DFT results

At the vdW-DF2 level, the (110) surface of Ag2Al (space group C2/c) (8.2 Å film) (remark: doubtful: a label or description may not fit the structure that was computed) shows a near-Fermi-level density of states (DOS, window half-width ≈ 0.2 eV) of 0.242 states/eV per atom.

According to PBEsol, the (010) surface of Hg3S2Se (space group Cmc21) (7.3 Å film) has a surface energy per unit area of 0.2 J m-2.

At the r2SCAN+rVV10 level, a neutral iron interstitial in cubic FeNaFr2Cl6 (space group Fm-3m) (30-atom cell, from the pure elements) (remark: doubtful: it includes the strain energy of another functional's geometry) shows a defect formation energy of 0.8 eV.

According to r²SCAN, cubic V3Se (space group Pm-3n) has a volume of 13 A^3/atom.

At the HSE06 level, a niobium atom occupying a tantalum lattice site in orthorhombic V2TaSi6 (space group C222) (1 in 4) shows a substitutional energy of -0.2 eV.

At the r²SCAN level, Ru substituting for In in InTe (space group Fm-3m) (1 in 16) shows a cell length a of 6.192 Å, a mean dopant–neighbour distance over the 6 closest atoms of 2.733 Å and a relative change in mean atomic volume of -1.704 %.

At the r²SCAN level, tetragonal ZnAgMg2Ba(100) surface (space group I4mm) (6.8 Å film) shows a surface energy per unit area of 0.7 J m-2.

At the PBEsol+U level, calcite-type FeBO3 (space group R-3c) shows a largest atomic spin magnetic moment of 3.946 Bohr magnetons. As measured, it has an ordered moment of 4.7 μB (for Fe, at 77 K).